Calculated properties

Q: What does vdW-DF-cx give for CaZnSn (P4/nmm) (remark: without LO-TO splitting)?
A: The highest optical phonon frequency at Γ is 193 1/cm.

Q: What does rMGGAC give for SrCdO2 (R-3m)?
A: The CBM effective mass is 0.30 m₀.

Task: estimate the DD-r2SCANH result for CsCaInBr2Cl4 (C2).
Answer: calculated electronic band gap 6.73 eV

Q: What does DFT (PBEsol) give for Ba2ZnSi (Amm2)?
A: The cell volume per atom is 31.6 Å³/atom.

Task: estimate the GW (G0W0@PBE) result for Li3Sb (Fm-3m) (+2% biaxial strain in the (001) plane).
Answer: calculated lowest direct band-gap energy E_dir 3.075 eV
In experiments on Li3Sb (Fm-3m), the smallest direct gap is 3.1 eV (film, optical).

Task: estimate the MACE-MPA-0 (machine-learned potential) result for HfNb3Se6 (R-3).
Answer: bulk modulus B0 45 GPa

Task: estimate the PET-OMat-S (machine-learned potential) result for rock-salt CdO ((001) biaxial strain, ε = -1.2%).
Answer: cell volume per atom 13.5 Å³/atom
Experimentally, unstrained CdO (Fm-3m) has a volume of 12.94 Å³/atom (diffraction).

Q: What does DFT-LDA give for CoCu2In (P4/mmm)?
A: The average Fermi velocity is 4.027 10⁵ m/s.

Q: What does rVV10 give for Mg2ScSn (P4/mmm)?
A: The DOS within ~0.2 eV of EF is 0.384 states/eV per atom and the average Fermi velocity is 6.325 10⁵ m/s.

Task: estimate the r2SCAN+SOC result for InHf2Ti (P4/mmm).
Answer: E_form -0.14 eV per atom

Task: estimate the MACE-MPA-0 (machine-learned potential) result for HfPtAg (I4mm).
Answer: cell volume per atom 18.1 Å³/atom

Task: estimate the r2SCAN+rVV10 result for Sc2NiZn (Fm-3m).
Answer: DOS within ~0.2 eV of EF 0.623 states/eV per atom and average Fermi velocity 4.673 10⁵ m/s

Q: What does r2SCAN meta-GGA give for HgZnS2 (Pna21)?
A: The cell volume per atom is 22.5 Å³/atom.

Task: estimate the DFT (PBEsol) result for Cs3HF2 (P-3m1).
Answer: CBM effective mass 0.48 m₀

Task: estimate the HSE06 hybrid DFT result for KMg4Sb3 (R-3m) ((0001) biaxial strain, ε = +2%).
Answer: cell volume per atom 31.5 Å³/atom

Task: estimate the SevenNet-0 (machine-learned potential) result for ordered Sr0.25Ca0.75S (R-3m) (remark: without LO-TO splitting).
Answer: highest optical phonon frequency at Γ 298 1/cm

Task: estimate the rev-vdW-DF2 result for Sn2Zn2S2TeSe (Pm).
Answer: directional harmonic mean hole mass ⟨1/mh*⟩⁻¹ 0.188 m₀

Task: estimate the PET-MAD-S 1.6 (machine-learned potential) result for ordered Ba0.25Ca0.75Ge2 (R32).
Answer: lowest Γ-point phonon frequency excluding acoustic modes (imaginary reported as negative) -48.47 1/cm

Task: estimate the r2SCAN meta-GGA result for CsScS2 (P6_3/mmc).
Answer: lowest Γ-point phonon frequency excluding acoustic modes (imaginary reported as negative) 48.78 1/cm, isotropic average of the lattice thermal conductivity tensor at room temperature 4.215 W/m-K, phonon thermal conductivity perpendicular to the c-axis at room temperature 4.821 W/m-K, c-axis lattice thermal conductivity at room temperature 3.002 W/m-K and Tr(κL)/3 at room temperature with zero isotopic mass variance 4.224 W/m-K

Q: What does vdW-DF2 give for ZrTiGe (P4/nmm)?
A: The calculated electronic band gap is 0.00 eV.

Q: What does DFT (PBEsol) give for LuNbO4 (P2/c)?
A: The calculated lowest direct band-gap energy E_dir is 3.595 eV.

Q: What does rVV10 give for ordered GeS1.5Se0.5 (Pm)?
A: The GH is 20.14 GPa, the aggregate Young's modulus Y (VRH) is 51.62 GPa and the Poisson's ratio (Voigt–Reuss–Hill average) is 0.282.

Q: What does r2SCANh give for Ag2HgGeS2Te2 (C2)?
A: The calculated lowest direct band-gap energy E_dir is 0.748 eV.

Q: What does HSE06 hybrid DFT give for Rh2O3(II)-type Ga2O3 ([001] axis strained uniaxially by -1%) (remark: without LO-TO splitting)?
A: The highest optical phonon frequency at Γ is 753 1/cm.
Experiment gives unstrained Ga2O3 (β, C2/m) a highest zone-centre phonon of 766.7 cm⁻¹ (298 K, Ag(10), highest Raman-active mode).

Task: estimate the DFT (PBEsol) result for AuCu3 (P6_3/mmc).
Answer: electron-phonon resistivity at 300 K 3.6 uOhm cm
In the lab, AuCu3 (Pm-3m) shows a resistivity of 4.27 μΩ cm (293 K, atomically ordered).

Q: What does r2SCAN meta-GGA give for Pd2GaSi (P4/mmm)?
A: The DOS within ~0.2 eV of EF is 0.291 states/eV per atom, the average Fermi velocity is 8.498 10⁵ m/s, the isotropically averaged Drude plasma energy is 6.710 eV, the ab-plane unscreened plasma frequency is 6.978 eV, the ħω_p,c is 6.140 eV and the ρ0λ averaged over transport directions is 10.35 10⁻¹⁶ Ω m².

Q: What does HSE06 hybrid DFT give for MoCo2B4 (Immm)?
A: The E_form is -0.26 eV per atom.

Task: estimate the v2-sregTM result for Al4NP3 (Amm2).
Answer: calculated electronic band gap 0.00 eV

Q: What does WC give for Mg6In2N (Fm-3m)?
A: The calculated electronic band gap is 0.00 eV.

Q: What does rev-vdW-DF2 give for AtBr3 (Cmc21)?
A: The calculated electronic band gap is 0.61 eV.

Task: estimate the WC result for TiTaAlC (P-6m2) (remark: doubtful: it includes the strain energy of another functional's geometry).
Answer: E_form -0.71 eV per atom

Q: What does r2SCAN meta-GGA give for Ru5Cu3 (Amm2)?
A: The DOS within ~0.2 eV of EF is 1.075 states/eV per atom.